{"formula": "SnPbTe2", "sg": "R-3m", "case": "Se on the Te site (SeTe), 1 in 14", "xc": "PET-OMat-S (machine-learned potential)", "substitution energy [eV]": -0.25}
{"formula": "GeCrTe3", "case": "neutral Cr-site vacancy (VCr) in a sheet, 30-atom cell, from the pure elements", "xc": "PET-OMat-S (machine-learned potential)", "formation energy [eV]": 2.07}
{"formula": "ordered In0.75Ga0.25Se0.75S0.25", "sg": "P3m1", "case": "Si on the Ga site (SiGa), 1 in 4", "xc": "RPBE+D3", "remark": "doubtful", "net spin moment of the cell [μB]": 0.275, "largest spin moment on one atom [μB]": 0.027}
{"formula": "InAlO3", "sg": "R3c", "case": "neutral In vacancy, 40-atom cell", "xc": "DFT-PBE", "net spin moment of the cell [μB]": 3, "largest spin moment on one atom [μB]": 0.416}
{"formula": "LiH2N", "sg": "C2", "case": "neutral Li-site vacancy (VLi) (14-fold site), 32-atom cell", "xc": "revPBE", "net spin moment of the cell [μB]": 1, "largest spin moment on one atom [μB]": 0.227}
{"formula": "zinc blende InBi(110) surface", "case": "4.8 Å film", "xc": "PET-OMat-S (machine-learned potential)", "surface energy [J/m2]": 0.22}
{"formula": "SnSiGe2", "sg": "R3m", "case": "In substituting for Si (site 2 of 2), 1 in 8", "xc": "DFT-r2SCAN", "remark": "doubtful: it includes the strain energy of another functional's geometry", "substitution energy [eV]": 0.13}
{"formula": "Li4Mg8GaAg3", "sg": "Pm-3m", "xc": "DFT-PBE", "density [g/cm³]": 3.431, "mean distance to the nearest neighbour [Å]": 2.883, "lattice constant a [Å]": 6.679, "mean distance from Ag to its 8 nearest neighbours [Å]": 2.886, "mean distance from Ga to its 8 nearest neighbours [Å]": 2.910}
{"formula": "ordered Ga0.5Al0.5Ni", "sg": "Fm-3m", "case": "neutral Ga-site vacancy (VGa), 32-atom cell, from the pure elements", "xc": "rVV10", "remark": "doubtful: it includes the strain energy of another functional's geometry", "formation energy [eV]": 1.49}
{"formula": "Ni", "xc": "DFT-PBEsol", "density of states within about 0.4 eV of the Fermi level [states/eV per atom]": 1.561, "spin polarisation near the Fermi level [%]": -68.08, "largest spin moment on one atom [μB]": 0.693, "observed": "ordered moment 0.6 μB (for Ni, reduced to saturation at 0 K)"}
{"formula": "ordered Zr0.25Hf0.75O2(100) surface", "sg": "Cmmm", "case": "10.3 Å film", "xc": "DFT-r2SCAN", "mean distance to the nearest neighbour [Å]": 2.018, "distance between the film's outermost nuclei [Å]": 9.436, "shortest distance between two atoms [Å]": 1.964}
{"formula": "ordered Zn0.5Cd0.5Te0.25Se0.5S0.25", "sg": "P2", "xc": "PET-OMAD-S (machine-learned potential)", "bulk modulus [GPa]": 55}
{"formula": "InAs", "case": "(110) film, about 13 Å thick, with Sb for the outermost As", "xc": "HSE06@PBE", "calculated smallest direct gap [eV]": 0.690}
{"formula": "ZnSiN2", "sg": "R3m", "xc": "HSE06@PBE", "calculated band gap [eV]": 2.20}
{"formula": "NaLaCd4P4", "sg": "P2/m", "case": "(100) surface, 21.0 Å film", "xc": "DFT-PBEsol", "mean distance to the nearest neighbour [Å]": 2.643, "distance between the film's outermost nuclei [Å]": 18.91, "shortest distance between two atoms [Å]": 2.482}
{"formula": "rutile HfO2", "xc": "WC", "remark": "doubtful: it includes the strain energy of another functional's geometry", "formation energy [eV/atom]": -3.51, "observed": "HfO2 (phase not stated): formation enthalpy -1094 kJ/mol"}